Simulation summary

Cs2GeCl6 (cesium hexachlorogermanate) [Fm-3m]
functional: LAK
calculated Eg^dir: 2.694 eV

Ag2Li2Cl3Br [R3m], (11-20) surface plane, d_slab = 3.8 Å
functional: PBEsol
calculated Eg^dir: 3.038 eV

rock-salt PbSe [Fm-3m], (001) surface, 9.4 Å film
functional: HSE06
calculated Eg^dir: 1.299 eV
measured: bulk PbSe (rocksalt, Fm-3m): smallest direct gap 0.29 eV (300 K, direct)

wurtzite boron nitride, (11-20) surface plane, d_slab = 8.9 Å
functional: HSE06@PBE
calculated Eg^dir: 5.759 eV
measured: BN (hexagonal layered, P63/mmc): smallest direct gap 6.36 eV (film, 300 K, photocurrent excitation spectroscopy)

HfZrO4 [Pmmn], (100) surface, 3.6 Å film
functional: PBE0@PBE
calculated Eg^dir: 6.306 eV

ordered Ge0.5Si0.5O2 [P-421m]
functional: PBE
calculated Eg^dir: 2.809 eV

ordered Sn0.25Si0.75 [C2/m]
functional: PBE0@PBE
calculated Eg^dir: 1.727 eV

WMoS2Se2 [Cm]
functional: r2SCAN+D3(BJ)
calculated Eg^dir: 1.511 eV
measured: WMoS2Se2 (alloy, P63/mmc): optical gap 1.74 eV (nanostructure, UV-Vis absorbance)

gamma-stannous fluoride [P41212], (001) surface plane, d_slab = 10.2 Å
functional: PBE0@PBE
calculated Eg^dir: 4.627 eV

In4AlP3Sb2 [R3m], (11-20) surface, 4.3 Å film
functional: LDA
calculated Eg^dir: 1.706 eV

alpha-germanium telluride, (11-20) surface plane, d_slab = 6.3 Å
functional: HSEsol
calculated Eg^dir: 1.052 eV

ferroelectric orthorhombic hafnia, (010) surface plane, d_slab = 10.0 Å
functional: PBEsol
calculated Eg^dir: 3.692 eV
measured: bulk HfO2 (monoclinic, P21/c): smallest direct gap 5.61 eV (powder, 300 K, diffuse reflectance)